{"compound": "SnIn2GeP4", "space_group": "Fmm2", "system": "-3% biaxial strain in the (001) plane", "method": "PBEsol", "calculated band gap [eV]": 0.00}
{"compound": "orthorhombic RuCu3Al8", "space_group": "C222, no. 21", "method": "r2SCAN", "volume [Å³/atom]": 14.7}
{"compound": "KPrS2", "space_group": "R-3m", "system": "+1.6% biaxial strain in the (0001) plane, other dimensions held", "method": "SevenNet-l3i5 (machine-learned potential)", "energy relative to the unstrained cell [meV/atom]": 4.532, "mean in-plane stress, positive in tension [GPa]": 1.526}
{"compound": "monoclinic Ti4Si3Ge", "space_group": "P2/m, no. 10", "system": "ε_[100] = +4.5%, uniaxial", "method": "r2SCAN", "density of states within about 0.2 eV of the Fermi level [states/eV per atom]": 0.572, "uniaxial stress, positive in tension [GPa]": 4.286}
{"compound": "SrPbSn2O6", "space_group": "I-42m", "system": "+3% biaxial strain in the (100) plane", "method": "r2SCAN", "volume [Å³/atom]": 13.9}
{"compound": "Ta4Nb3W", "space_group": "P4/mmm", "method": "r2SCAN", "volume [Å³/atom]": 17.7}
{"compound": "hexagonal RuN3O3Br", "space_group": "P63mc, no. 186", "method": "rVV10", "lowest optical phonon at the zone centre (negative if imaginary) [cm⁻¹]": 31.05}
{"compound": "tetragonal PuOI", "space_group": "P4/nmm, no. 129", "method": "HSE06+D3(BJ)", "largest spin moment on one atom [μB]": 4.413}
{"compound": "FeB2", "space_group": "Pmmn", "system": "on the lattice of RuB2", "method": "vdW-DF-cx", "density of states within about 0.2 eV of the Fermi level [states/eV per atom]": 0.354}
{"compound": "triclinic In2GaBNP3", "space_group": "P1, no. 1", "system": "+2% (010) biaxial strain", "method": "HSE06", "calculated band gap [eV]": 0.76}
{"compound": "tetragonal SrMg2Rh4Si4", "space_group": "I-42m, no. 121", "system": "at 5 GPa", "method": "r2SCAN", "density of states within about 0.4 eV of the Fermi level [states/eV per atom]": 0.325}
{"compound": "Ruddlesden–Popper Sr3Ti2O7", "space_group": "I4/mmm, no. 139", "system": "+1.5% (100) biaxial strain", "method": "rigid-ion Morse (force field)", "energy relative to the unstrained cell [meV/atom]": 3.938, "mean in-plane stress, positive in tension [GPa]": 3.131}
{"compound": "tetragonal MnNi2InN", "space_group": "P4/mmm, no. 123", "method": "MS-B86bl", "remark": "doubtful: it includes the strain energy of another functional's geometry", "formation energy [eV/atom]": -0.07}
{"compound": "SnGe3STeSe2", "space_group": "Aem2", "method": "PET-MAD-S 1.6 (machine-learned potential)", "volume [Å³/atom]": 25.2}
{"compound": "Bi2Se3", "space_group": "P31c", "system": "+1% biaxial strain in the (10-10) plane", "measured": "unstrained Bi2Se3 (R-3m): volume 28.38 Å³/atom (diffraction)", "method": "PET-MAD-S 1.6 (machine-learned potential)", "volume [Å³/atom]": 31.4}
{"compound": "Ta6Sn2As", "space_group": "P-62m", "method": "PET-MAD-S 1.6 (machine-learned potential)", "remark": "without LO-TO splitting", "highest zone-center phonon [cm-1]": 278}
{"compound": "tetragonal ReCoIn", "space_group": "I4mm, no. 107", "method": "r2SCAN", "longitudinal speed of sound in a polycrystal [km/s]": 4.710, "transverse speed of sound in a polycrystal [km/s]": 2.415, "elastic Debye temperature [K]": 327.5}
{"compound": "TaB", "space_group": "Cmcm", "system": "+0.5% biaxial strain in the (001) plane", "measured": "unstrained TaB (Cmcm): volume 11.21 Å³/atom (diffraction)", "method": "SOGGA", "volume [Å³/atom]": 11.1}
{"compound": "3R-MoSe2", "space_group": "R3m", "system": "-1% uniaxial strain along [0001]", "method": "GFN1-xTB (tight binding)", "remark": "doubtful: it relaxed to a cell whose proportions differ from the given one's by over 8%", "volume [Å³/atom]": 20.0}
{"compound": "Zr2Ti2Ag", "space_group": "Cmmm", "method": "PBEsol", "volume [Å³/atom]": 18.8}
{"compound": "rhombohedral Sc4Pt2PdLi", "space_group": "R-3m, no. 166", "method": "PBEsol", "volume [Å³/atom]": 17.4}
{"compound": "cubic TiMnCo4", "space_group": "F-43m, no. 216", "method": "LDA (VWN)", "density of states within about 0.2 eV of the Fermi level [states/eV per atom]": 1.242, "spin polarisation near the Fermi level [%]": -34.88, "largest spin moment on one atom [μB]": 3.249}
{"compound": "Al5Sb4As", "space_group": "R-3m", "method": "HSE06", "density of states within about 0.2 eV of the Fermi level [states/eV per atom]": 0.372}
{"compound": "cubic CaLi2Ga", "space_group": "Fm-3m, no. 225", "method": "PBEsol", "calculated band gap [eV]": 0.00}